crystal	space group	case	expt.	method	result
ZrNiBi	Cmcm	-	-	SCAN+rVV10	formation energy -0.45 eV per atom
CO2	Pnma	at 3 GPa	CO2 (Pa-3) at ambient pressure: volume 14.82 Å³/atom (150 K, diffraction)	r2SCAN+D3(BJ)	volume 11.7 Å³ per atom